At the GGA-PBEsol level, orthorhombic VCo2NiSi2 (space group Pmn2_1) shows a formation energy from the elements of -0.5 eV atom⁻¹.
At the GGA-PBEsol level, trigonal PtCuAl2 (space group P-3m1) shows a formation energy from the elements of -0.5 eV atom⁻¹.
At the GGA-PBEsol level, trigonal Cd3Mg3S5Se (space group P3m1) shows a formation energy from the elements of -1.0 eV atom⁻¹.
At the r²SCAN level, Sr2YInTe5 (space group Cmc21) shows a formation energy from the elements of -1.5 eV atom⁻¹.
According to AM05, beta-Si3N4 has a formation energy from the elements of -1.1 eV atom⁻¹. As measured, it has a formation enthalpy of -828 kJ/mol (powder, 298.15 K, fluorine combustion calorimetry).
At the revTPSS level, PbSiSb2 (space group R3m) (remark: doubtful: it includes the strain energy of another functional's geometry) shows a formation energy from the elements of 0.4 eV atom⁻¹.
According to MS2, ScGaN2 (space group Pmmn) has a formation energy from the elements of -1.1 eV atom⁻¹.
According to PET-OMat-S (machine-learned potential), Cd4S3Se (space group Pm) has a formation energy from the elements of -0.6 eV atom⁻¹.
According to SevenNet-l3i5 (machine-learned potential), hexagonal Ni3As (space group P6_3/mmc) has a formation energy from the elements of -0.2 eV atom⁻¹.
At the MS2 level, monoclinic W3TaSi8 (space group P2/m) (remark: doubtful: it includes the strain energy of another functional's geometry) shows a formation energy from the elements of -0.2 eV atom⁻¹.
According to r²SCAN+rVV10, monoclinic SnCdO2 (space group P2_1/m) has a formation energy from the elements of -1.3 eV atom⁻¹.
According to r²SCAN, 2H-SiC (space group P63mc) (started as wurtzite) has a formation energy from the elements of -0.4 eV atom⁻¹. As measured, SiC (3C, F-43m) has a formation enthalpy of -62.7 kJ/mol, or -0.325 eV/atom (298 K).
At the GGA-PBE level, rhombohedral PbCdSSe (space group R3m) shows a formation energy from the elements of -0.5 eV atom⁻¹.
At the GGA-PBE level, triclinic PbSi5 (space group P-1) (remark: doubtful: it includes the strain energy of another functional's geometry) shows a formation energy from the elements of 0.2 eV atom⁻¹.
According to DFT-LDA, tetragonal Sn2GeSi (space group P-4m2) has a formation energy from the elements of 0.1 eV atom⁻¹.
At the MACE-MPA-0 (machine-learned potential) level, orthorhombic CuIn4 (space group Ccce) shows a formation energy from the elements of 0.0 eV atom⁻¹.
At the PET-OMat-S (machine-learned potential) level, hexagonal Hf2Zr2CN3 (space group P-6m2) shows a formation energy from the elements of -1.2 eV atom⁻¹.
According to PW91+SOC, trigonal PtSi2C2Sn (space group P3m1) (remark: doubtful: it includes the strain energy of another functional's geometry) has a formation energy from the elements of 0.0 eV atom⁻¹.
According to r²SCAN, orthorhombic Sn3SiO8 (space group Cmmm) (remark: doubtful: it includes the strain energy of another functional's geometry) has a formation energy from the elements of -2.1 eV atom⁻¹.
At the r²SCAN level, tetragonal Sc2GaN3 (space group I4/mmm) (remark: doubtful: it includes the strain energy of another functional's geometry) shows a formation energy from the elements of -1.5 eV atom⁻¹.
According to GGA-PBEsol, GaIn3As3Sb (space group Pmm2) has a formation energy from the elements of -0.2 eV atom⁻¹.
According to SCAN, tetragonal Sn2PbP2 (space group P-4m2) (remark: doubtful: it includes the strain energy of another functional's geometry) has a formation energy from the elements of 0.2 eV atom⁻¹.
At the PET-OMAD-S (machine-learned potential) level, monoclinic V2H (space group C2/m) shows a formation energy from the elements of -0.2 eV atom⁻¹.
According to PET-OMat-S (machine-learned potential), Mg3NiC4 (space group Immm) has a formation energy from the elements of 0.2 eV atom⁻¹.
According to DFT-LDA, monoclinic CdSnZn2O4 (space group C2/m) (remark: doubtful: it includes the strain energy of another functional's geometry) has a formation energy from the elements of -1.3 eV atom⁻¹.
At the r²SCAN+D3(BJ)-ATM level, Nb2SeS (space group P-6m2) shows a formation energy from the elements of -0.9 eV atom⁻¹.
At the PBE+U level, orthorhombic Mn3Bi2O8 (space group Cmce) shows a formation energy from the elements of -1.8 eV atom⁻¹.
According to PBE+D3(BJ), Al3GaP4 (space group P-43m) has a formation energy from the elements of -0.5 eV atom⁻¹.
At the PET-OMAD-S (machine-learned potential) level, rhombohedral InBP2 (space group R3m) shows a formation energy from the elements of 0.1 eV atom⁻¹.
According to GGA-PBE, trigonal Mn2NCl (space group P3m1) (remark: doubtful: it includes the strain energy of another functional's geometry) has a formation energy from the elements of -0.3 eV atom⁻¹.
According to DFT-LDA, a sheet of ReMoS4 has a formation energy from the elements of -0.8 eV atom⁻¹.
According to r²SCAN, tetragonal Mn3BN3 (space group P4/mmm) (remark: doubtful) has a formation energy from the elements of -0.4 eV atom⁻¹.